Computed values

[r2SCAN+rVV10] TaPdTe₅ in Cmcm, orthorhombic: E_form = -0.36 eV/atom
[G0W0@r2SCAN] CdSiN₂ in Pna2₁, orthorhombic, start: r²SCAN: smallest direct quasiparticle gap from G0W0 on top of r2SCAN = 3.58 eV, energy of the minimum direct gap above Eg in r²SCAN-based G₀W₀ = 0.56 eV
[HSE06 with spin-orbit coupling where it matters, averaged at 300 K, over all directions] B3 aluminum arsenide: average effective mass of holes with the HSE06 hybrid functional = 0.56 m0
[DFT (r2SCAN)] strontium thiocyanate in C2/c, monoclinic: average volume per atom = 19.2 Å3/atom [expt.: volume = 19.12 Å³/atom (diffraction)]
[DFT (r2SCAN)] PrTiN₂ in R3̄m, rhombohedral: E_form = -1.51 eV/atom
[DFT (r2SCAN)] ordered Mg₀.₂₅Hg₀.₂₅Zn₀.₅Se in I4̄2m, tetragonal, (102) face: Ead (intact H₂, r2SCAN) = -0.12 eV
[r2SCAN+rVV10] Zr₂CuGa₃ in Cm, monoclinic, (112̄) face: specific surface energy = 1.86 J/m^2
[DFT (r2SCAN)] aragonite-type lanthanum borate, (101) face: valence band maximum below the vacuum level = 5.70 eV